Computed values

compound & symmetry & system & lab value & method & remark & result \\
\hline
GaSc$_4$C$_2$Sb & P$\bar{6}$m2 & neutral V$_\text{Sb}$, supercell of 32 atoms & - & LDA & - & density of electronic states g(E) within roughly 0.4 eV on either side of the Fermi level 0.485 states/eV per atom \\
Ag5Bi2O6 & P-31m & - & - & HSE06 & - & density of electronic states g(E) within roughly 0.4 eV on either side of the Fermi level 0.192 states/eV per atom \\
Cu4As & I4/m & - & - & BEEF-vdW & - & density of electronic states g(E) within roughly 0.2 eV on either side of the Fermi level 0.290 states/eV per atom \\
WZnSr$_2$O$_6$ & I4/m & Sc$_\text{Sr}$, 1-in-6 replacement & - & SCAN+rVV10 & - & calculated E$_{gap}$ (HOMO-LUMO) 0.000 eV \\
Ga$_2$In$_3$PAs$_4$ & Cm & - & - & SevenNet-l3i5 (machine-learned potential) & - & bulk modulus B 53 GPa \\
NiCoPd$_8$Fe$_6$ & Cmmm & - & - & PBEsol+DMFT & - & largest long-lived d-shell local moment in the paramagnetic state 2.860 μB; instantaneous d-shell moment (maximum over sites) 2.993 μB \\
Ti$_7$HfC$_2$N$_2$ & Pmm2 & P$_\text{C}$ (site 2 of 2), 1-in-8 replacement & - & r²SCAN+SOC & - & density of electronic states g(E) within roughly 0.4 eV on either side of the Fermi level 0.528 states/eV per atom \\
ZnSiO$_3$ & Ibam & Bi$_\text{Si}$, 1-in-8 replacement & - & rev-vdW-DF2 & - & total spin magnetic moment of the cell 1 μB; max. atomic spin moment m$_s$ 0.191 μB \\
Ag$_3$ClF$_5$ & Imm2 & - & - & r²SCAN+D3(BJ) & - & volume 15.4 A^3/atom \\
Al$_3$Zn$_4$AgBa$_2$ & P$\bar{4}$m2 & neutral Ag$_\text{i}$, supercell of 40 atoms & - & HSE06 & - & density of electronic states g(E) within roughly 0.4 eV on either side of the Fermi level 0.390 states/eV per atom \\
ordered In$_{0.75}$Ga$_{0.25}$N & P$\bar{4}$m2 & neutral V$_\text{In}$ (site 1 of 2), supercell of 32 atoms & - & GAM & - & total spin magnetic moment of the cell 3.001 μB; max. atomic spin moment m$_s$ 0.605 μB \\
(001) SnFr$_2$I$_4$ surface & I4/mmm & 9.6-Å-thick slab & - & HSE06 & - & ionization potential 4.47 eV \\
CdPt$_2$Ca$_2$ & - & slab model of the (010) surface, ~9 Å thick, outermost Pt replaced by Pd & - & BLYP & - & work function φ 2.59 eV \\
Mn$_2$Ge & I4/mmm & - & - & PBEsol & - & lattice parameter a 3.516 Å; lattice constant c 12.29 Å; ρ$_{calc}$ 7.980 g cm⁻³; average nearest-neighbor distance 2.434 Å; smallest interatomic separation 2.416 Å \\
As4O2Se3S & Cm & - & - & r²SCAN+D3(BJ) & - & effective mass of electrons 0.37 m_e \\
orthorhombic CaGe$_2$O$_5$ & - & C$_\text{O}$ (site 3 of 4), 1-in-20 replacement & - & r²SCAN+D3(BJ) & - & calculated E$_{gap}$ (HOMO-LUMO) 0.989 eV \\
CdSnAsSb & Cc & (010) surface, 4.5 Å film & - & HLE16 & - & electron affinity 4.94 eV \\
Ba2HgAsSb & P21/m & (010) surface, 4.7 Å film & - & r²SCAN & - & specific surface energy 0.55 J m-2 \\
chalcopyrite CdGeAs$_2$ & - & - & band gap = 0.57 eV & TASK & - & calculated largest E$_g$ near the Fermi energy 0.536 eV; calculated E$_{gap}$ (HOMO-LUMO) 0.536 eV \\
(001) orthorhombic ZrCaO$_3$ surface & - & 5.6-Å-thick slab & - & r²SCAN & - & ionization potential 5.85 eV \\
Al$_3$Ru$_6$NbTi$_2$ & P$\bar{3}$m1 & Mn$_\text{Nb}$, 1-in-4 replacement & - & r²SCAN & - & lattice parameter a 4.291 Å; lattice constant c 10.52 Å; mean dopant–neighbour distance over the 8 closest atoms 2.591 Å; per-atom volume change ΔV/V$_0$ -0.833 % \\
(11$\bar{2}$0) SnInSb surface & R3m & 6.3-Å-thick slab & - & LDA & - & density of electronic states g(E) within roughly 0.2 eV on either side of the Fermi level 0.189 states/eV per atom \\
HgCu$_2$GeS$_3$Se & Cm & I$_\text{Se}$, 1-in-4 replacement & - & r²SCAN & - & lattice parameter a 7.955 Å; b-axis lattice constant 7.954 Å; lattice constant c 6.650 Å; mean dopant–neighbour distance over the 4 closest atoms 2.809 Å; per-atom volume change ΔV/V$_0$ 2.847 % \\
HgK$_2$Cs$_2$As$_2$ & R$\bar{3}$m & - & - & DD-r²SCANH & - & calculated largest E$_g$ near the Fermi energy 1.841 eV; calculated E$_{gap}$ (HOMO-LUMO) 1.841 eV \\
(100) Ni$_2$PdCoFe$_4$ surface & I4mm & 3.6-Å-thick slab & - & PBEsol+DMFT & - & largest long-lived d-shell local moment in the paramagnetic state 2.722 μB; instantaneous d-shell moment (maximum over sites) 2.873 μB \\
(010) IrAsTe surface & Pca2$_1$ & 18.5-Å-thick slab & - & HSE06 & - & average nearest-neighbor distance 2.501 Å; film thickness (nucleus to nucleus) 16.95 Å; smallest interatomic separation 2.374 Å \\
Ir$_2$NbTiY & I$\bar{4}$m2 & - & - & MS-PBEl & doubtful: it includes the strain energy of another functional's geometry & formation energy per atom -0.72 eV per atom \\
(010) VZrS$_4$ surface & Pc & 18.1-Å-thick slab & - & r²SCAN & - & specific surface energy 0.82 J m-2 \\
FeSc$_2$C$_2$ & C2/m & Mn$_\text{Fe}$, 1-in-6 replacement & - & PBEsol & - & lattice parameter a 10.15 Å; b-axis lattice constant 4.609 Å; lattice constant c 6.198 Å; mean dopant–neighbour distance over the 3 closest atoms 1.825 Å; per-atom volume change ΔV/V$_0$ 0.194 % \\
VPbO$_3$Cl & Pnma & neutral Va$_\text{O}$ (2-fold site), 48-atom supercell, referenced to the pure elements & - & PBEsol & - & ΔE$_f$ 2.88 eV \\
TiScSi & P4/nmm & - & - & vdW-DF-cx & - & density of electronic states g(E) within roughly 0.2 eV on either side of the Fermi level 0.864 states/eV per atom \\
CaLaCo4 & F-43m & neutral La-on-Ca antisite, 24-atom cell & - & r²SCAN & - & density of electronic states g(E) within roughly 0.4 eV on either side of the Fermi level 0.894 states/eV per atom; spin polarisation in the vicinity of the Fermi level -61.03 %; total spin magnetic moment of the cell 17.86 μB; max. atomic spin moment m$_s$ 1.607 μB \\